Pd9Ni7 (space group I4/mmm, no. 139)
functional: HISS
remark: doubtful: it relaxed to a cell whose proportions differ from the given one's by over 8%
calculated band gap: 0.00 eV

Sn4Cd4PNAs6 (space group P1, no. 1), on the lattice of Zn4Sn4PNAs6
functional: HSE06
remark: doubtful: the k-points may have missed a band edge, or a crossing of bands
calculated band gap: 0.24 eV

W2BiCuO8 (space group P1, no. 1), at 10 GPa
functional: AM05
calculated band gap: 0.27 eV
measured: W2BiCuO8 (P1) at ambient pressure: band gap = 1.97 eV (powder, band-edge photoluminescence)

C2Cl4N3P (space group Cmcm, no. 63), at 4 GPa
functional: GW (G0W0 from HSE06)
calculated band gap: 5.92 eV

Sb2SSe2 (space group P-3m1, no. 164)
functional: HLE16
calculated band gap: 0.68 eV
measured: Sb2SSe2 (alloy, Pnma): band gap = 1.25 eV (nanostructure, optical absorption)

CaO (space group Pm-3m)
functional: HSE06
calculated band gap: 4.49 eV
measured: CaO (Fm-3m): band gap = 6.9 eV (direct, optical)

ZrSn (space group Cmcm)
functional: r²SCAN
calculated band gap: 0.00 eV

Mo3Ta (space group Immm, no. 71), -2% uniaxial strain along [001]
functional: PBEsol
calculated band gap: 0.00 eV

Au2Ag6P (space group Immm)
functional: BEEF-vdW
calculated band gap: 0.00 eV

PbSr3H2 (space group Cmcm, no. 63)
functional: HSE06
calculated band gap: 0.50 eV

Ru2Co2Al7 (space group C2/m)
functional: r²SCAN
calculated band gap: 0.00 eV

PbCuNi2 (space group Fm-3m, no. 225)
functional: r²SCAN
calculated band gap: 0.00 eV